First-principles data

We ran r2SCAN+rVV10 on anatase TiO2:In,V (1 In and 1 V at Ti sites, 16-formula-unit cell) (most stable arrangement identified, P1 cell fully relaxed at 0 GPa, ideal anatase axis convention with a ≤ b) (remark: not checked against measurements) and found that its lattice constant a is 3.783 Å, its lattice constant b is 3.789 Å, its lattice constant c is 9.628 Å, its volume per formula unit is 34.51 Å³ and its largest deviation of a cell angle from 90° is 0.4 degrees.
We ran r2SCAN+rVV10 on Zn0.67Mg0.33O in the NaCl (B1) structure with 12.5% lanthanum on the metal sites and compensating metal vacancies on 6.25% of them (zero external stress, random alloy modelled by one Zn23Mg16La6O48 SQS) (remark: not checked against measurements) and found that its lattice constant a is 4.407 Å.
When rutile TiO2 codoped with 1 Sb_Ti and 1 N_O per 16 f.u. (lowest-energy configuration found, relaxed to zero stress, space group Cm, parent rutile axes with a ≤ b) is calculated with GGA-PBEsol (remark: not checked against measurements), the lattice constant a is 4.604 Å, the lattice constant b is 4.604 Å, the lattice constant c is 2.960 Å, the volume per formula unit is 31.38 Å³ and the largest deviation of a cell angle from 90° is 0.2 degrees.
We ran LDA on KTaO3 (perovskite) ((110) film at +2% biaxial strain, space group Cmm2, pseudocubic axes a ≤ b) (remark: not checked against measurements) and found that its lattice constant a is 3.969 Å, its lattice constant b is 3.969 Å, its lattice constant c is 4.036 Å, its volume per formula unit is 63.55 Å³, its mean bond angle at the anions that join octahedra is 176.4 degrees and its largest deviation of a cell angle from 90° is 2.0 degrees.
When perovskite CaTiO3 with 1 substitutional In_Ti and 1 interstitial H in 8 formula units (stress-free P1 cell, most stable ordering found, pseudocubic frame with a ≤ b ≤ c) is calculated with r2SCAN+rVV10 (remark: not checked against measurements), the lattice constant a is 3.833 Å, the lattice constant b is 3.856 Å, the lattice constant c is 3.864 Å, the volume per formula unit is 57.09 Å³, the mean bond angle at the anions that join octahedra is 151.3 degrees and the largest deviation of a cell angle from 90° is 1.6 degrees.
We ran LDA on Zn+Sn co-substituted rocksalt GaN (cation-site fractions: 25% Zn, 25% Sn) (zero external stress, random alloy modelled by one Ga24Zn12Sn12N48 SQS) (remark: not checked against measurements) and found that its lattice constant a is 4.364 Å.
When CuAl2 (copper dialuminide) (space group No. 140) (crystal structure: C16) is calculated with r²SCAN, the lattice constant a is 5.986 Å and the lattice constant c is 4.807 Å. When it is measured, a = 6.067, c = 4.877 Å (theta, tetragonal, diffraction).
We ran GGA-PBEsol on SrHfO3 (perovskite, 8 f.u. cell, 4 Sn in place of Hf) (one special quasirandom structure relaxed to zero stress, space group P-1, pseudocubic a ≤ b ≤ c) (remark: not checked against measurements) and found that its lattice constant a is 4.052 Å, its lattice constant b is 4.059 Å, its lattice constant c is 4.061 Å, its volume per formula unit is 66.79 Å³, its mean bond angle at the anions that join octahedra is 156.8 degrees and its largest deviation of a cell angle from 90° is 0.3 degrees.
We ran LDA on Be-doped rock-salt SrO (2 Be replacing Sr in 16 formula units) (one special quasirandom structure relaxed to zero stress, space group P-1, pseudocubic a ≤ b ≤ c) (remark: not checked against measurements) and found that its lattice constant a is 5.014 Å, its lattice constant b is 5.020 Å, its lattice constant c is 5.034 Å, its volume per formula unit is 31.62 Å³ and its largest deviation of a cell angle from 90° is 2.8 degrees.
We ran r²SCAN on polar orthorhombic (Pca21) ZrO2 with Ga on 12.5% of the cation sites and compensating vacancies on 3.12% of the O sites ((111) film at 0% biaxial strain, one quasi-random Zr28Ga4O62 cell) (remark: not checked against measurements; the polar phase is strongly distorted) and found that its lattice constant a is 5.281 Å, its lattice constant b is 5.038 Å and its lattice constant c is 5.111 Å.
When ZrO2:(Sc,W) in the polar Pca2₁ phase, on 6.25% and 3.12% of cation sites respectively (zero external stress, random alloy modelled by one Zr29Sc2WO64 SQS) is calculated with r2SCAN+rVV10 (remark: not checked against measurements), the lattice constant a is 5.265 Å, the lattice constant b is 5.048 Å and the lattice constant c is 5.076 Å.
When layered hexagonal phase of AlN with an yttrium cation fraction of 33.3%, constrained to stay flat (on a wurtzite-phase (0001) template at 0% epitaxial strain, single quasirandom Al32Y16N48 supercell) is calculated with r²SCAN (remark: not checked against measurements), the lattice constant a is 3.350 Å and the lattice constant c is 4.953 Å.
When perovskite SrZrO3 with 1 Ca substituting for Zr and 1 O vacancy per 8 formula units (stress-free P1 cell, most stable ordering found, pseudocubic frame with a ≤ b ≤ c) is calculated with GGA-PBEsol (remark: not checked against measurements), the lattice constant a is 4.097 Å, the lattice constant b is 4.112 Å, the lattice constant c is 4.116 Å, the volume per formula unit is 69.34 Å³, the mean bond angle at the anions that join octahedra is 154.0 degrees and the largest deviation of a cell angle from 90° is 0.7 degrees.
When zinc blende ZnO with Na on 25% of the cation sites and In on 25% of the cation sites (stress-free, one quasi-random Zn24Na12In12O48 cell) is calculated with GGA-PBEsol (remark: not checked against measurements), the lattice constant a is 4.769 Å.
We ran GGA-PBEsol on ZrO2:(Ca,Mo) in the polar Pca2₁ phase, on 6.25% and 6.25% of cation sites respectively (zero external stress, random alloy modelled by one Zr28Ca2Mo2O64 SQS) (remark: not checked against measurements) and found that its lattice constant a is 5.260 Å, its lattice constant b is 5.057 Å and its lattice constant c is 5.082 Å.
When rock salt Al0.67Sc0.33N with C on 4.17% of the anion sites and O on 4.17% of the anion sites (zero external stress, random alloy modelled by one Al32Sc16C2N44O2 SQS) is calculated with r²SCAN (remark: not checked against measurements), the lattice constant a is 4.229 Å.
When Mg-doped rock-salt CaO (1 Mg replacing Ca in 16 formula units) (Im-3m, σij = 0, pseudocubic apc ≤ bpc ≤ cpc) is calculated with r2SCAN+rVV10 (remark: not checked against measurements), the lattice constant a is 4.747 Å, the lattice constant b is 4.747 Å, the lattice constant c is 4.747 Å and the volume per formula unit is 26.74 Å³.
When Zn0.67Mg0.33O in the NaCl (B1) structure with 12.5% yttrium on the metal sites and compensating metal vacancies on 6.25% of them (zero external stress, random alloy modelled by one Zn23Mg16Y6O48 SQS) is calculated with r²SCAN (remark: not checked against measurements), the lattice constant a is 4.339 Å.
When layered hexagonal phase of Zn0.67Mg0.33O with a calcium cation fraction of 8.33%, constrained to stay flat (zero external stress, random alloy modelled by one Zn28Mg16Ca4O48 SQS) is calculated with r²SCAN (remark: not checked against measurements), the lattice constant a is 3.493 Å and the lattice constant c is 4.380 Å.
When rock-salt MgO with 2 Zr for Mg and 2 Mg vacancies in 16 formula units (lowest arrangement found, stress-free, space group C2/m, pseudocubic axes a ≤ b ≤ c) is calculated with GGA-PBEsol (remark: not checked against measurements), the lattice constant a is 4.173 Å, the lattice constant b is 4.305 Å, the lattice constant c is 4.305 Å, the volume per formula unit is 19.33 Å³ and the largest deviation of a cell angle from 90° is 0.4 degrees.
We ran GGA-PBEsol on WC (tungsten carbide) (space group No. 187) (WC-type structure, under a constant hydrostatic tension of 2 GPa) and found that its lattice constant a is 2.905 Å and its lattice constant c is 2.832 Å. Experimentally, WC (WC type, P-6m2) at ambient pressure has a = 2.906, c = 2.837 Å.
We ran r²SCAN on sphalerite-structure GaN:Fe (4.17 at.% of cations) (zero external stress, random alloy modelled by one Ga46Fe2N48 SQS) (remark: not checked against measurements) and found that its lattice constant a is 4.501 Å.
We ran r²SCAN on polar orthorhombic (Pca21) Hf0.5Zr0.5O2 with Zn on 3.12% of the cation sites and compensating vacancies on 1.56% of the O sites ((111) film at +2% biaxial strain, one quasi-random Zr16Hf15ZnO63 cell) (remark: not checked against measurements) and found that its lattice constant a is 5.317 Å, its lattice constant b is 5.093 Å and its lattice constant c is 5.118 Å.
We ran r²SCAN on layered hexagonal (held flat) AlN with Mg on 25% of the cation sites and Hf on 25% of the cation sites, with the dopants filling whole columns along c (Al24Mg12Hf12N48 cell at its equilibrium lattice parameters) (remark: not checked against measurements) and found that its lattice constant a is 3.456 Å and its lattice constant c is 4.413 Å.
When polar orthorhombic (Pca21) HfO2 with Ca on 3.12% of the cation sites and Mo on 3.12% of the cation sites (stress-free, one quasi-random Hf30CaMoO64 cell) is calculated with r²SCAN (remark: not checked against measurements), the lattice constant a is 5.256 Å, the lattice constant b is 5.035 Å and the lattice constant c is 5.067 Å.
We ran GGA-PBEsol on layered hexagonal (held flat) Al0.75Sc0.25N with C on 2.08% of the anion sites and O on 2.08% of the anion sites (stress-free, one quasi-random Al36Sc12CN46O cell) (remark: not checked against measurements) and found that its lattice constant a is 3.396 Å and its lattice constant c is 4.266 Å.
When polar orthorhombic (Pca21) Hf0.5Zr0.5O2 with Zn on 6.25% of the cation sites and W on 6.25% of the cation sites (stress-free, one quasi-random Hf14Zr14Zn2W2O64 cell) is calculated with GGA-PBEsol (remark: not checked against measurements), the lattice constant a is 5.236 Å, the lattice constant b is 5.014 Å and the lattice constant c is 5.047 Å.
We ran r2SCAN+rVV10 on Ca/Sn co-substituted wurtzite GaN with cation-site fractions of 4.17% Ca and 4.17% Sn (zero external stress, random alloy modelled by one Ga44Ca2Sn2N48 SQS) (remark: not checked against measurements) and found that its lattice constant a is 3.214 Å and its lattice constant c is 5.218 Å.
We ran GGA-PBEsol on rutile-type TiO2 with 2 substitutional Al on the Ti sublattice and 1 vacancy on the O sublattice per 8-formula-unit cell (lowest-energy configuration found, (101) film coherently strained to IrO2, space group P1, ideal rutile axes) (remark: not checked against measurements; the film keeps a shear from its dopants' order) and found that its lattice constant a is 4.598 Å, its lattice constant b is 4.473 Å and its lattice constant c is 2.954 Å.
We ran r²SCAN on AlN:O in the held-flat layered hexagonal structure, O on 6.25% of anion sites, compensating cation vacancies on 2.08% of cation sites (clamped to the wurtzite phase's (0001) plane at +1% biaxial strain, Al47N45O3 cell) (remark: not checked against measurements) and found that its lattice constant a is 3.139 Å and its lattice constant c is 4.339 Å.
We ran HSE on polar orthorhombic HfO2 (space group Pca2_1) with 12.5% of the cations replaced by La and 6.25% of the anions replaced by F (zero external stress, random alloy modelled by one Hf28La4O60F4 SQS) (remark: not checked against measurements) and found that its lattice constant a is 5.322 Å, its lattice constant b is 5.114 Å and its lattice constant c is 5.169 Å.
We ran r2SCAN+rVV10 on zinc-blende-type ZnO alloyed with Li and Y at cation fractions of 4.17% and 4.17%, respectively (zero external stress, random alloy modelled by one Zn44Li2Y2O48 SQS) (remark: not checked against measurements) and found that its lattice constant a is 4.559 Å.